DFT results

1. molybdenum sulfide MoS<sub>2</sub>, ultrathin sheet: SCAN ionization potential (IP) 6.18 eV
2. rhombohedral magnesium zinc oxide Mg<sub>6</sub>ZnO<sub>7</sub> (space group R-3m): MACE-MPA-0 (machine-learned potential) formation enthalpy -2.63 eV atom⁻¹
3. fluorite CdF<sub>2</sub> (space group Fm-3m), -4.5% [110] uniaxial strain: GW (G0W0 from PBE) computed minimum direct band gap 6.069 eV; vs measured: unstrained CdF2 (Fm-3m): smallest direct gap = 8.4 eV
4. C14 TiZn2 (space group P63/mmc): GGA-PBEsol lattice parameter a 4.987 angstrom, unit-cell edge length c 8.025 angstrom, ρ 6.866 g/cm³, mean nearest-neighbor separation 2.587 angstrom, shortest interatomic distance involving Zn 2.412 angstrom; vs measured: a = 5.074, c = 8.227 Å (hexagonal)
5. rhombohedral Ga<sub>2</sub>InB<sub>3</sub>N<sub>6</sub> (space group R3), at a pressure of 3 GPa: r2SCANh computed E<sub>g</sub> 2.94 eV
6. HgAl2S4 (space group I-4), on the lattice of HgGa2S4: SCAN electron effective mass m* 0.28 m0
7. rhombohedral HfSi<sub>5</sub>N<sub>8</sub> (space group R-3m): GGA-PBEsol volume 9.2 A^3/atom
8. Cd2SSe (space group P-4m2): GGA-PBE ρ 4.997 g/cm³, mean nearest-neighbor separation 2.606 angstrom, lattice parameter a 4.289 angstrom, unit-cell edge length c 6.067 angstrom, ⟨d⟩ from the Cd site to its 4 NNs 2.627 angstrom